Computed values

When AgLi2IrH6 (P-3m1) is calculated with PBEsol, the V/N is 10.3 Å3/atom. When AuPdSn4 (I-4m2) is calculated with r2SCAN, the theoretical density is 9.256 g/cm^3, the mean NN distance is 2.738 Å, the cell length a is 5.606 Å, the unit cell dimension c is 8.885 Å and the mean distance d_avg of the 6 nearest atoms from the Pd site is 2.808 Å. We ran MACE-MPA-0 (machine-learned potential) on YHfPt2 (P4/mmm) and found that its compression modulus is 120 GPa. When ScTaP2 (P4/mmm) (on the lattice of ScZrP2) is calculated with HSE06, the calculated band-gap energy is 0.00 eV. Measurements on C12H4Cl4S4 (P21/c) find a volume of 14.94 Å³/atom (123 K, diffraction). When C12H4Cl4S4 (P21/c) is calculated with rVV10, the V/N is 14.5 Å3/atom. We ran PBEsol on MgIr4Ga3 (R-3m) (at 8 GPa) and found that its calculated band-gap energy is 0.00 eV. We ran HSE06 on In6GaSb7 (R3) and found that its calculated band-gap energy is 0.34 eV. We ran PBEsol on Co7AuIn4 (P-6m2) and found that its net magnetization is 0.78 μ_B/atom. Measurements on MgS (B1, Fm-3m) find a refractive index of 2.271 (at 589 nm). Measurements on MgS (rock-salt, Fm-3m) find an electronic permittivity of 5.11. When magnesium sulfide (P3m1) is calculated with r2SCAN, the softest optical mode frequency at q = 0 (negative if unstable) is 21.73 1/cm, the average electronic part of the relative permittivity is 3.760, the n_avg (long-wavelength limit, mean over directions) is 1.939 and the birefringence (ne − no) is 0.006. We ran r2SCAN+rVV10 on mercury(II) cyanamide (P21/c) (-0.5% biaxial strain in the (001) plane) and found that its maximum first-shell Hg–neighbour separation r_max is 2.115 Å. When Mn6ZnSnN2 (P4/mmm) is calculated with MACE-MPA-0 (machine-learned potential), the compression modulus is 98 GPa. When Ti2PdS6 (P-1) is calculated with GLLB-SC (remark: doubtful), the me* is 0.57 m_e. When Sn3Se2Te (P-3m1) (started as P-3m1) is calculated with RPA@r2SCAN, the formation energy per atom is -0.36 eV atom⁻¹. When CoCr2TiSe6 (R3) is calculated with MS0, the average DOS within approximately ±0.2 eV of the Fermi level is 0.264 states/eV per atom, the spin polarization near the Fermi level is -99.00 % and the highest spin moment of any atom is 2.921 Bohr magnetons. When ordered In0.75Ga0.25TaO4 (C2) (on the lattice of In3GaV4O16) is calculated with MS2, the directionally averaged hole effective mass (harmonic mean) is 2.332 m_e. We ran PBEsol on Ti6PtIn (Pm-3) (at 3 GPa) and found that its V/N is 16.0 Å3/atom.